Calculated properties

We ran r2SCAN+D3(BJ)-ATM on tetragonal CdAg₂TiS₄ [I4̄] and found that its volume is 23.0 A^3/atom. When tetragonal ScPdCuGe₂ [I4̄m2] (-3.6% biaxial strain in the (001) plane) is calculated with SevenNet-l3i5 (machine-learned potential) (remark: without LO-TO splitting), the highest phonon wavenumber at q = 0 (without LO–TO splitting) is 300 cm⁻¹. When triclinic WMo₂ [P1̄] (+3% biaxial strain in the (010) plane, other dimensions held) is calculated with EAM (force field) (remark: without LO-TO splitting), the highest phonon wavenumber at q = 0 (without LO–TO splitting) is 256 cm⁻¹. When HfNbSn2S4Se4 [P-1] is calculated with r2SCAN+D3(BJ), the computed band gap is 0.00 eV. We ran PBEsol on rhombohedral NaGeP [R3m] and found that its low-frequency dielectric constant is 14.5. Measurements on unstrained Sb (rhombohedral beta-antimony, R-3m) find a highest zone-centre phonon of 150.1 cm⁻¹ (Raman microscopy). We ran HSE12 on rhombohedral Sb [R-3m] (+1% biaxial strain in the (11-20) plane) (remark: without LO-TO splitting) and found that its highest phonon wavenumber at q = 0 (without LO–TO splitting) is 174 cm⁻¹. We ran r2SCAN on MgZn2Se3 [P63mc] and found that its directionally averaged hole effective mass (harmonic mean) is 0.392 m_e. When MgPSe [Pmn21] is calculated with PBEsol, the volume is 20.5 A^3/atom. We ran PET-MAD-S 1.6 (machine-learned potential) on monoclinic Cu₅In [C2/m] and found that its volume is 13.1 A^3/atom. When orthorhombic Ba₂MgCd₃Ge₄ [C222] (+1% biaxial strain in the (001) plane) is calculated with vdW-DF-C09 (remark: doubtful), the DOS within ~0.2 eV of EF is 0.356 states/eV per atom. We ran optB88-vdW on monoclinic Ag₂Cu₃Al₂ [C2/m] (-1% uniaxial strain along [001]) and found that its DOS within ~0.2 eV of EF is 0.259 states/eV per atom. We ran PBEsol on EuPtAgGe2 [I-4m2] (remark: not the ground state) and found that its volume is 19.3 A^3/atom. When rhombohedral ordered Ge₀.₃Si₀.₇ [R3m] is calculated with AM05, the electron effective mass is 0.26 m_e. We ran PBEsol on spinel dimagnesium silicate (+3% uniaxial strain along [111], other dimensions held) and found that its energy relative to the unstrained structure is 8.626 meV atom⁻¹ and its σ_uniaxial (tensile > 0) is 10.09 GPa. We ran vdW-DF on hexagonal Sb2Te [P-3m1] (-0.8% uniaxial strain along [1-100]) and found that its volume is 37.0 A^3/atom. We ran r2SCAN on tetragonal SrNiRuGe₂ [I4̄m2] (+1.5% biaxial strain in the (001) plane) and found that its volume is 18.8 A^3/atom.